| formula | space group | system | theory | volume [Å³ per atom] | observed |
|---|---|---|---|---|---|
| zinc-blende OZn | - | - | PBEsol | 11.8 | OZn (P63mc): volume = 11.90 Å³/atom (298 K, diffraction) |
| hexagonal Ga3NSe3 | P-62m, hexagonal | at a pressure of 1.5 GPa | PBE+D3(BJ) | 25.1 | - |
| Na3SbSeS3 | R3m | -0.75% biaxial strain in the (0001) plane | MACE-MPA-0 (machine-learned potential) | 25.0 | - |
| TaNbC2 | P-6m2 | +2.25% biaxial strain in the (10-10) plane | PET-OMat-S (machine-learned potential) | 12.0 | - |
| trigonal CaGaHSi | P3m1, trigonal | - | LDA | 15.9 | volume = 17.26 Å³/atom (diffraction) |
| orthorhombic Bi2MgTiZr2 | Immm, orthorhombic | (001)-plane biaxial strain: +1% | PBE | 23.4 | - |
| 3R-AlCuO2 | - | - | PBE+D3 | 10.1 | volume = 10.04 Å³/atom (diffraction) |
| CuZr | Cm | +0.5% biaxial strain in the (001) plane | PET-OMAD-S (machine-learned potential) | 16.9 | - |